Computed values

Task: estimate the PBEsol result for rhombohedral ordered Sn0.125Ge0.25Si0.625 (No. 160).
Answer: volume 22 Å³ per atom

Q: What does PBEsol give for Sn7Ge (I-42m)?
A: The volume is 26 Å³ per atom.

Q: What does PBEsol give for tetragonal TiMn2 (No. 139)?
A: The volume is 12 Å³ per atom.
Measurements on TiMn2 (P63/mmc) find a volume of 13.38 Å³/atom (diffraction).

Task: estimate the PBEsol result for ScNb2Zn (P4/mmm).
Answer: volume 17 Å³ per atom

Task: estimate the HSE06 result for hexagonal NbPdAl (No. 194).
Answer: volume 16 Å³ per atom

Q: What does AM05 give for Sr2PdO4 (Cmmm)?
A: The volume is 17 Å³ per atom.

Q: What does LDA give for tetragonal ZrGeSb (No. 129) (uniaxially strained by -1% along [001])?
A: The volume is 20 Å³ per atom.

Q: What does PBEsol give for orthorhombic CsNaTiO3 (No. 63)?
A: The volume is 16 Å³ per atom.

Task: estimate the PBEsol result for tetragonal ordered GeS0.75Se0.25 (No. 123).
Answer: volume 20 Å³ per atom

Task: estimate the WC result for TaInS2 (P-6m2).
Answer: volume 20 Å³ per atom

Task: estimate the PET-OMat-S (machine-learned potential) result for orthorhombic BaSi2 (Pnma) (+0.5% uniaxial strain along [001]).
Answer: volume 30 Å³ per atom
Experimentally, unstrained BaSi2 (Pnma) has a volume of 29.03 Å³/atom (diffraction).

Q: What does PBEsol give for cubic NiIn2 (No. 225)?
A: The volume is 19 Å³ per atom.

Task: estimate the TM result for HfTaW4 (Cmmm).
Answer: volume 17 Å³ per atom

Q: What does r2SCAN+rVV10 give for Cu2CrS4 (I-42m)?
A: The volume is 19 Å³ per atom.

Q: What does r2SCAN+D3(BJ) give for rhombohedral ordered Sc0.5In0.25Ga0.25N (No. 160)?
A: The volume is 11 Å³ per atom.

Task: estimate the r2SCAN result for orthorhombic ordered Mg0.5Cd0.5O (No. 59).
Answer: volume 11 Å³ per atom